As measured, unstrained InAs (F-43m) has a density of 5.66 g/cm³ (given as specific gravity). As measured, unstrained InAs (cubic, F-43m) has a = 6.058 Å. At the PBEsol level, zinc-blende InAs in F-43m (-1% uniaxial strain along [111]) shows a lattice parameter along the a axis of 6.079 Å, a mass density of 5.612 g/cm3, an avg. NN distance rNN of 2.626 Å, a shortest center-to-vertex distance in the As coordination polyhedron of 2.626 Å, a distance from arsenic to the furthest atom in its first coordination sphere of 2.634 Å and a mean strain normal to the load axis of 0.262 %. At the LDA level, AlB3N4 in Imm2 shows a mean atomic volume of 10 A^3/atom. As measured, HfTiO4 (orthorhombic, Pbcn) has an optical gap of 3.42 eV (film, annealed, indirect allowed transition, XPS Hf:Ti 0.38:0.62, optical absorption). According to PBE0, HfTiO4 in Pmmm (-0.75% uniaxial strain along [010]) has a calculated electronic band gap of 4.2 eV. At the MACE-MPA-0 (machine-learned potential) level, Heusler SnMnNi2 (-0.75% equibiaxial strain in (111)) shows an E(ε) − E(0) of 1.498 meV per atom and a half-trace of the in-plane stress tensor (compression negative) of -2.323 GPa. At the HSE06@PBE level, Ta2LuYO8 in P2 (+3% biaxial strain parallel to (001), zero out-of-plane strain) shows a calculated electronic band gap of 6.0 eV. At the r2SCAN level, PdNi7 in Fm-3m shows a mean atomic volume of 11 A^3/atom. According to PBE+D3(BJ), Zr2Hf3Se10 in P-3m1 (+1% equibiaxial strain in (0001)) has a lattice parameter along the a axis of 3.765 Å, a lattice constant c of 30.20 Å, a mass density of 6.752 g/cm3, an avg. NN distance rNN of 2.684 Å, a shortest center-to-vertex distance in the Se coordination polyhedron of 2.679 Å and a distance from selenium to the furthest atom in its first coordination sphere of 2.690 Å. At the PBEsol level, LiLaH2F2 in R3m (at p = 8 GPa) shows a mass density of 4.854 g/cm3, an avg. NN distance rNN of 1.974 Å and a ⟨dNN⟩ (La site, 8-fold coordination) of 2.314 Å. At the PET-MAD-S 1.6+D3(BJ) (machine-learned potential) level, In3PAsSb in Imm2 shows an incompressibility of 56 GPa. According to r2SCAN, a sheet of VS2 (on the lattice of NbS2) has an ionization potential (IP) of 6.3 eV. According to LDA, PbZrO2Se in P4mm (+2% biaxial strain in the (100) plane) has a calculated Eg (direct) of 2.130 eV. At the PBEsol level, TiCoSi in P-62m shows a mean atomic volume of 13 A^3/atom. According to MACE-MPA-0 (machine-learned potential), lead zirconate titanate 50/50 in Pmm2 (-1% equibiaxial strain in (001)) (remark: doubtful: it relaxed to a cell whose proportions differ from the given one's by over 8%; without LO-TO splitting) has a top zone-centre optical mode of 751 cm-1. According to HSE06, Mg2CaHgO4 in R3m has a calculated electronic band gap of 2.5 eV. At the PET-OMat-S (machine-learned potential) level, Co2Pd2SiGe in Pm shows an incompressibility of 164 GPa. According to rSCAN, Sn2AgAuLi2 in P-6m2 (remark: doubtful: it includes the strain energy of another functional's geometry) has a heat of formation of -0.3 eV/atom. According to PET-OMAD-S (machine-learned potential), MoVTaC2 in R3m has an incompressibility of 258 GPa. At the LDA level, ScB3N4 in Pmm2 shows a density of states within about 0.2 eV of the Fermi energy of 0.121 states/eV per atom. Experimentally, PbTiO3 (P4mm) has a highest zone-centre phonon of 626.8 cm⁻¹ (tetragonal perovskite, ceramic, 300 K, unpolarised Raman). At the PBE level, tetragonal perovskite lead(II) titanate (remark: without LO-TO splitting) shows a top zone-centre optical mode of 749 cm-1. At the GFN1-xTB (tight binding) level, In5P4Sb in I-4m2 (under uniaxial strain of +2% in the [100] direction, other dimensions fixed) shows an E(ε) − E(0) of 3.239 meV per atom and a uniaxial stress (tension positive) of 1.860 GPa. At the PBEsol level, Sn2CoMnO6 in R3 (-3.6% biaxial strain parallel to (0001), zero out-of-plane strain) shows a density of states within about 0.2 eV of the Fermi energy of 0.565 states/eV per atom, a DOS spin polarization near EF of 97.01 %, a maximum site-projected spin moment of 4.081 Bohr magnetons, an E(ε) − E(0) of 42.71 meV per atom and a half-trace of the in-plane stress tensor (compression negative) of -17.45 GPa. In the lab, GaAs (phase not stated) shows a band gap of 1.42 eV (approximate, undoped). According to HSE06@PBE, wurtzite gallium monoarsenide in P63mc has a calculated electronic band gap of 1.2 eV. According to PBEsol, SnVSr2S6 in P-3m1 (at p = 4.5 GPa) has a lattice parameter along the a axis of 6.420 Å, a lattice constant c of 5.663 Å, a mass density of 4.414 g/cm3, an avg. NN distance rNN of 2.564 Å, a shortest center-to-vertex distance in the Sr coordination polyhedron of 3.214 Å and a distance from strontium to the furthest atom in its first coordination sphere of 3.290 Å. According to WC, AlGaCo2 in P4/mmm (+1.6% equibiaxial strain in (100)) has a density of states within about 0.2 eV of the Fermi energy of 0.565 states/eV per atom and a Fermi-surface average of vF of 2.518 10⁵ m/s. When Ga0.5In0.5Sb (alloy, F-43m) is measured, the band gap is 0.34 eV. According to RPBE, GaInSb2 in R-3m has a calculated electronic band gap of 0.0 eV. According to LDA, scandium monoselenide in P-3m1 has a calculated electronic band gap of 0.0 eV. At the PET-OMat-S (machine-learned potential) level, WCrB8 in C2/m shows an incompressibility of 262 GPa. At the PBEsol level, CrNdLaO4 in I4mm shows a heat of formation of -2.9 eV/atom. Experimentally, unstrained Te (P3121) has a volume of 34.00 Å³/atom (diffraction). According to PBEsol, tellurium-I (+1.6% axial strain in the [1-100] direction) has a mean atomic volume of 32 A^3/atom. According to PBE, SnZrCa2O6 in P4/mmm (lattice fixed to that of Sr2ZrSnO6) has a calculated Eg (direct) of 2.995 eV. According to PET-OMat-S (machine-learned potential), GeScBiTe4 in Cmme has a mean atomic volume of 32 A^3/atom. According to r2SCAN, Al3YO6 in R3 (remark: doubtful: it includes the strain energy of another functional's geometry) has a heat of formation of -3.4 eV/atom.